Computed values

Q: What does DFT (r2SCAN) give for ordered In0.25Al0.75Sb0.5As0.5 (No. 8) ((010) biaxial strain, ε = -1.6%)?
A: The ΔE vs. the undeformed cell is 5.516 meV per atom and the mean biaxial stress (tension positive) is -2.042 GPa.

Q: What does DFT (r2SCAN) give for T′-La2CuO4 (I4/mmm)?
A: The mean atomic volume is 14.4 Å^3/atom.
Measurements on La2CuO4 (Cmce) find a volume of 13.58 Å³/atom (diffraction).

Task: estimate the r2SCAN+D3(BJ) result for PdAu2Zn2 (No. 166).
Answer: N(E) within ~0.2 eV of EF 0.207 states/eV per atom

Q: What does PBEsol+U+SOC give for Cu2MnSiSe4 (I-42m) (on the lattice of Cu2CdSiSe4)?
A: The maximum local spin moment is 4.548 μ_B and the maximum absolute m_orb over all atomic sites is 0.007 μ_B.

Q: What does DFT (r2SCAN) give for PdCl4 (I41md)?
A: The mean atomic volume is 22.9 Å^3/atom.

Q: What does PET-OMat-S (machine-learned potential) give for TiPSe (Immm) (remark: without LO-TO splitting)?
A: The ω_max(Γ) is 341 1/cm.

Q: What does SevenNet-l3i5 (machine-learned potential) give for LuZrTaO6 (No. 102)?
A: The softest optical mode frequency at q = 0 (negative if unstable) is 66.95 1/cm.

Task: estimate the hybrid DFT (HSE06) result for Pd2Ag2Al (I4/mmm).
Answer: mean atomic volume 15.7 Å^3/atom